formula, symmetry, system, method, remark, result, observed
intermetallic Ti2Pt, "I4/mmm, No. 139", -, DFT-PBEsol, without LO-TO splitting, ω_max(Γ) 329 1/cm, -
SnPbAuCl7 (tin lead gold chloride), "P1, No. 1", -, DFT-PBEsol, -, bulk modulus B 14 GPa, -
tetragonal strontium molybdate, -, -0.75% biaxial strain in the (001) plane, DFT-r2SCAN, -, V/N 14.5 Å^3/atom, unstrained SrMoO4 (I41/a): volume = 14.71 Å³/atom (diffraction)
In3GaAl2P4As2, "Cm, No. 8", -, DFT-PBEsol, doubtful, mean high-frequency relative permittivity 10.88; static refractive index n(0) averaged over directions 3.298, -
intermetallic Sc2ZrCu3, "P4/mmm, No. 123", -, vdW-DF-C09, -, density of states within about 0.2 eV of the Fermi energy 0.950 states/eV per atom, -
Sc2ZrGaC (scandium zirconium gallium carbide), "P4/mmm, No. 123", -, DFT-PBEsol, without LO-TO splitting, ω_max(Γ) 593 1/cm, -
wurtzite magnesium selenide, "P63mc, No. 186", +2.25% uniaxial strain along [1-100], ωB97X, -, calculated direct band gap 7.927 eV, "unstrained MgSe (zinc blende, F-43m): band gap = 4.05 eV (300 K)"
Cu2Ga3, P-3m1, +2.25% uniaxial strain along [0001], DFT-r2SCAN, -, calculated energy band gap 0.00 eV, -
kesterite CZTS, -, +2.4% biaxial strain in the (001) plane, DFT-PBEsol, without LO-TO splitting, ω_max(Γ) 328 1/cm, "unstrained Cu2ZnSnS4 (I-4): highest zone-centre phonon = 352 cm⁻¹ (single crystal, polarised Raman scattering)"
Mn2Ge, P63/mmc, +0.5% biaxial strain in the (0001) plane, DFT-PBEsol, without LO-TO splitting, ω_max(Γ) 298 1/cm, -
Zr2Ti4CuAgN2, I4/mmm, -, rev-vdW-DF2, doubtful: it includes the strain energy of another functional's geometry, formation energy from the elements -0.85 eV per atom, -
HgBe4Se2Te3, "R3m, No. 160", -, DFT-r2SCAN, doubtful, electron band mass 0.49 m_0, -
As3PTe6, "Pm, No. 6", -, vdW-DF3-opt2, doubtful: it includes the strain energy of another functional's geometry, formation energy from the elements 0.04 eV per atom, -
BaAg2SiS2Te2, C2, "+2.4% biaxial strain in the (001) plane, other dimensions held", DFT-HSE06, -, calculated direct band gap 1.874 eV; energy relative to the unstrained structure 6.094 meV atom⁻¹; average in-plane stress (σ_xx + σ_yy)/2 (tensile > 0) 1.395 GPa, -
intermetallic NbCrCo, "Imma, No. 74", at 6 GPa, DFT-r2SCAN, -, a-axis length 4.630 Å; cell length b 4.878 Å; cell length c 6.763 Å; mass density 8.863 g cm⁻³; mean NN distance 2.481 Å; minimum first-shell coordination distance d_min of Cr 2.315 Å, -
PbWO3 (lead tungsten oxide), "Pm-3m, No. 221", -, vdW-DF3-opt1, -, polycrystalline Poisson's ratio ν (Hill average) 0.410; longitudinal sound velocity v_l (polycrystalline) 4.875 km/s; shear sound speed (polycrystalline) 1.906 km/s; Debye temperature Θ_D from the average sound velocity 275.2 K, -
intermetallic Zr3MoRu2, "P4/mmm, No. 123", -, LAK, -, density of states within about 0.2 eV of the Fermi energy 0.653 states/eV per atom, -
MoAlSi (molybdenum aluminum silicide), "Fdd2, No. 43", -, SOGGA, -, density of states within about 0.2 eV of the Fermi energy 0.600 states/eV per atom, -
CaSe3 (calcium selenide), "Aea2, No. 41", -, DFT-r2SCAN, -, electron band mass 0.38 m_0, -
intermetallic Fe2CoPtNi2, "P4mm, No. 99", -2.4% biaxial strain in the (110) plane, r2SCAN+rVV10, -, density of states within about 0.2 eV of the Fermi energy 0.819 states/eV per atom; spin polarization P close to the Fermi level -64.95 %; max. atomic spin moment m_s 3.053 Bohr magnetons; energy relative to the unstrained structure 7.600 meV atom⁻¹; average in-plane stress (σ_xx + σ_yy)/2 (tensile > 0) -4.439 GPa, -
Te3SeO8, Ama2, -, PBEsol+D3(BJ), doubtful: it includes the strain energy of another functional's geometry, ΔH_mix relative to SeO2 (P42/mbc) and TeO2 (P42/mbc) -2.443 meV atom⁻¹, -
ZrSi5N8, "F-43m, No. 216", -, DFT-PBEsol, -, formation energy from the elements -1.05 eV per atom, -
TaB2 (tantalum diboride), "P63/mmc, No. 194", -, HISS, -, bulk modulus B 315 GPa, "TaB2 (AlB2-type hexagonal, P6/mmm): bulk modulus = 336.3 GPa (powder, equation of state from high-pressure X-ray diffraction)"
BeHgZnS3 (beryllium mercury zinc sulfide), "Imm2, No. 44", -1.5% biaxial strain in the (100) plane, PET-OMAD-S (machine-learned potential), -, energy relative to the unstrained structure 3.746 meV atom⁻¹; average in-plane stress (σ_xx + σ_yy)/2 (tensile > 0) -2.084 GPa, -